First-principles data

CaTiO₃ [#38] | rigid-ion Morse (force field) (remark: doubtful) | volume: 11.4 Å³/atom; vs expt.: CaTiO3 (Pnma): volume = 11.18 Å³/atom (diffraction)
Mg₅Cd₂O₇ [#139], -1.5% biaxial strain in the (001) plane | PET-MAD-S 1.6 (machine-learned potential) | volume: 10.5 Å³/atom
VNbCN [R3m], -0.8% biaxial strain in the (0001) plane | PBE | volume: 10.0 Å³/atom
ordered SnS₀.₅Se₁.₅ [#156], at 6 GPa | PBE+D3(BJ) | volume: 21.9 Å³/atom